First-principles data

HfNb3O8 (space group Immm) (-3% biaxial strain in the (001) plane) was studied in DFT-PBE, where its electronic density of states near the Fermi level (within about 0.4 eV) equals 0.457 states/eV per atom, its strain energy equals 38.24 meV per atom and its avg. in-plane stress (+ = tension) equals -18.04 GPa.
delta-molybdenum mononitride (space group No. 186) (-3% strain along [0001], no Poisson relaxation) was studied in DFT-r2SCAN (remark: doubtful: the average over energy may be far from the value at the Fermi level itself, and can even change the other way), where its electronic density of states near the Fermi level (within about 0.4 eV) equals 0.345 states/eV per atom.
WReTe<sub>4</sub> (space group No. 6) was studied in r2SCAN+rVV10, where its electronic density of states near the Fermi level (within about 0.4 eV) equals 0.360 states/eV per atom.
Within DFT-r2SCAN, Ti<sub>3</sub>NiSi<sub>8</sub> (space group No. 65) is found to have an electronic density of states near the Fermi level (within about 0.4 eV) of 0.411 states/eV per atom.
Within DFT-PBEsol, Fe<sub>3</sub>Co<sub>8</sub>Pd (space group No. 10) (+2% (010) biaxial strain, out-of-plane dimension fixed) is found to have an electronic density of states near the Fermi level (within about 0.4 eV) of 1.099 states/eV per atom, a spin polarization around the Fermi energy of -55.42 %, a maximum site-projected spin moment of 2.673 μ_B and an avg. in-plane stress (+ = tension) of 8.583 GPa.
Within DFT-PBE, Co<sub>4</sub>Hf<sub>4</sub>Ge<sub>7</sub> (space group No. 139) ((001) plane strained biaxially by +0.5%) (remark: doubtful: the average over energy may be far from the value at the Fermi level itself, and can even change the other way) is found to have an electronic density of states near the Fermi level (within about 0.4 eV) of 0.562 states/eV per atom.
Hf<sub>5</sub>Ga<sub>3</sub> (space group No. 193) was studied in LAK, where its electronic density of states near the Fermi level (within about 0.4 eV) equals 0.588 states/eV per atom.
Within DFT (LDA), TaNb<sub>2</sub>N<sub>3</sub> (space group No. 12) (at a pressure of 7.5 GPa) is found to have an electronic density of states near the Fermi level (within about 0.4 eV) of 0.404 states/eV per atom.
Ga2InB3Sb6 (space group R3) (at 3 GPa) was studied in DFT (LDA), where its electronic density of states near the Fermi level (within about 0.4 eV) equals 0.310 states/eV per atom.
PbSn<sub>3</sub>Se<sub>8</sub> (space group No. 65) was studied in DFT-PBEsol, where its electronic density of states near the Fermi level (within about 0.4 eV) equals 0.502 states/eV per atom.
YBCO (YBa2Cu3O7) (+2.25% shear strain between [010] and [100]) was studied in PW91, where its electronic density of states near the Fermi level (within about 0.4 eV) equals 0.323 states/eV per atom.
Ag<sub>5</sub>InBiO<sub>6</sub> (space group No. 149) was studied in DFT (LDA), where its electronic density of states near the Fermi level (within about 0.4 eV) equals 0.196 states/eV per atom.
Within DFT-r2SCAN, ZrAl<sub>5</sub>C<sub>6</sub> (space group No. 12) is found to have an electronic density of states near the Fermi level (within about 0.4 eV) of 0.502 states/eV per atom.
RuNiAl<sub>2</sub> (space group No. 99) (+1.5% strain along [001], no Poisson relaxation) was studied in RPBE, where its electronic density of states near the Fermi level (within about 0.4 eV) equals 0.490 states/eV per atom, its strain energy equals 2.753 meV per atom and its longitudinal stress in uniaxial tension (+) or compression (−) equals 4.170 GPa.
yavapaiite-type BaMoP<sub>2</sub>O<sub>8</sub> ((001) plane strained biaxially by +1.6%) was studied in DFT-PBEsol (remark: doubtful), where its electronic density of states near the Fermi level (within about 0.4 eV) equals 0.237 states/eV per atom and its spin polarization around the Fermi energy equals 98.85 %.
Within AM05, Ru<sub>2</sub>PtAg (space group No. 156) (at a pressure of 8 GPa) is found to have an electronic density of states near the Fermi level (within about 0.4 eV) of 0.680 states/eV per atom.
TiMo<sub>3</sub>Se<sub>4</sub>Te<sub>4</sub> (space group No. 6) ((001) plane strained biaxially by +2.4%) was studied in DFT (LDA), where its electronic density of states near the Fermi level (within about 0.4 eV) equals 0.528 states/eV per atom.
iron(II) chloride (FeCl<sub>2</sub>) (space group No. 12) ((001) plane strained biaxially by +3%) was studied in DFT-PBEsol (remark: not the ground state; doubtful), where its electronic density of states near the Fermi level (within about 0.4 eV) equals 1.021 states/eV per atom.
Within PBE+D3(BJ), Li<sub>2</sub>CuS<sub>2</sub> (space group No. 115) (P-4m2 configuration, 100% heteroatomic pairs) is found to have an electronic density of states near the Fermi level (within about 0.4 eV) of 0.606 states/eV per atom.
W<sub>2</sub>Ti<sub>2</sub>S<sub>3</sub>Se<sub>5</sub> (space group No. 6) was studied in PBE+D3(BJ), where its electronic density of states near the Fermi level (within about 0.4 eV) equals 0.562 states/eV per atom.
Experimentally, unstrained MnTe (hexagonal NiAs type, P63/mmc) has an ordered moment of 4.8 μB (for Mn, neutron diffraction). Within DFT-PBEsol, MnTe (space group Cmcm) (+4.5% biaxial strain in the (001) plane) is found to have an electronic density of states near the Fermi level (within about 0.4 eV) of 0.613 states/eV per atom, a maximum site-projected spin moment of 3.726 μ_B, a strain energy of 22.07 meV per atom and an avg. in-plane stress (+ = tension) of 3.795 GPa.
Within DFT-PBE, MnAl<sub>4</sub> (space group No. 229) is found to have an electronic density of states near the Fermi level (within about 0.4 eV) of 0.449 states/eV per atom and a maximum site-projected spin moment of 0.953 μ_B.
SnSi<sub>7</sub>C<sub>4</sub>Ge<sub>4</sub> (space group No. 156) (at a pressure of 10 GPa) was studied in DFT-r2SCAN (remark: doubtful: the cells may differ in a second way, such as a distortion that only some of them made, so their differences needn't come from the stated change), where its electronic density of states near the Fermi level (within about 0.4 eV) equals 0.260 states/eV per atom.
Within LAK, HfZrTi2Si8 (space group Cm) is found to have an electronic density of states near the Fermi level (within about 0.4 eV) of 0.241 states/eV per atom.